First-principles data

At the vdW-DF3-opt1 level, Hf3ZrC2S2 [P3m1] shows a density of states within about 0.2 eV of the Fermi energy of 0.197 states/eV per atom.
According to HSE06, PtPdSi4 [P4/mmm] (at 5 GPa) has a density of states within about 0.2 eV of the Fermi energy of 0.190 states/eV per atom.
At the r²SCAN level, Ca2Ag3Au [R-3m] (on the lattice of Ca2Pd3Au) shows a density of states within about 0.2 eV of the Fermi energy of 0.561 states/eV per atom.
At the optB88-vdW level, ScZrMo4 [F-43m] shows a density of states within about 0.2 eV of the Fermi energy of 0.761 states/eV per atom.
According to AM05, Li5Cd4 [P-3m1] (on the lattice of Li5In4) has a density of states within about 0.2 eV of the Fermi energy of 0.381 states/eV per atom.
According to HSEsol+SOC, tetragonal MoLaN$_2$ [No. 123] has a density of states within about 0.2 eV of the Fermi energy of 0.275 states/eV per atom and a mean magnitude of the group velocity on the Fermi surface of 7.914 10⁵ m/s.
At the rVV10 level, trigonal BiSnIn$_2$Au [No. 156] shows a density of states within about 0.2 eV of the Fermi energy of 0.521 states/eV per atom.
At the HSE03 level, hexagonal GaZr$_4$SiC$_2$ [No. 187] shows a density of states within about 0.2 eV of the Fermi energy of 0.305 states/eV per atom.
As measured, CoMnGe (hexagonal Ni2In-type, P63/mmc) has an ordered moment of 2.4 μB (for Mn, NMR). At the LDA level, Ni2In-type CoMnGe (under biaxial strain of +0.8% in the (10$\bar{1}$0) plane) shows a density of states within about 0.2 eV of the Fermi energy of 0.883 states/eV per atom, a spin polarisation near the Fermi level of -26.26 % and a largest local spin magnetic moment μ$_{spin}$ of 2.781 μB.
According to r2SCAN+rVV10, cubic PbNi$_2$Ti [No. 225] has a density of states within about 0.2 eV of the Fermi energy of 0.595 states/eV per atom and a mean magnitude of the group velocity on the Fermi surface of 3.496 10⁵ m/s.
According to PBEsol, tetragonal Ni$_2$TaB$_2$ [No. 139] has a density of states within about 0.2 eV of the Fermi energy of 0.566 states/eV per atom, a VRH shear modulus G of 180.8 GPa, a Young's modulus (Voigt–Reuss–Hill average) of 451.8 GPa, a C11 of 484.1 GPa, a C12 of 224.2 GPa and a C13 of 187.1 GPa.
At the PBEsol level, YPd2Al3 [P6/mmm] (-1.5% biaxial strain in the (10-10) plane) shows a density of states within about 0.2 eV of the Fermi energy of 0.421 states/eV per atom, a total energy per atom referenced to zero strain of 6.529 meV atom⁻¹ and an average in-plane normal stress (+ tensile, − compressive) of -3.978 GPa.